First-principles data

Ti3HfO8 (space group P-1); HSE; electronic part of the relative permittivity (εel) 5.55; refractive index n 2.36; birefringence Δn 0.116; sub-gap reflectivity R 0.163; optical polarizability 17.7 Å³ per formula unit
MnCo4Ga3 (space group Pmmm); GGA-PBEsol; current-weighted electron mean free path at 300 K 13 nm; conductivity spin polarization (σ_maj − σ_min)/(σ_maj + σ_min) -10 %
gamma-CaSO4 (space group P6422); r²SCAN (remark: without LO-TO splitting); highest Γ-point phonon frequency 1173 cm-1 [observed: CaSO4 (Cmcm): highest zone-centre phonon = 1160 cm⁻¹ (Raman)]
InZn4As3 (space group R-3m), mobile electrons; r2SCAN+SOC (remark: The undoped crystal's own electrons and holes change the coefficient by 10 μV/K or more up to 10²¹ per cm³ at 300 K, up to 10²¹ at 600 K and up to 10²¹ at 900 K, and the second set's often at heavier doping and lower temperature too. Those values hang on the overlap, and on giving electrons and holes the same relaxation time. r2SCAN can close a real gap. HSE06 gives these bands no gap); Seebeck coefficient S at T = 900 K and doping concentration 1e+18 cm⁻³ -17 uV/K; Seebeck coefficient S at T = 900 K and doping concentration 1e+19 cm⁻³ -17 uV/K; Seebeck coefficient S at T = 900 K and doping concentration 1e+20 cm⁻³ -19 uV/K; Seebeck coefficient S at T = 900 K and doping concentration 1e+21 cm⁻³ -29 uV/K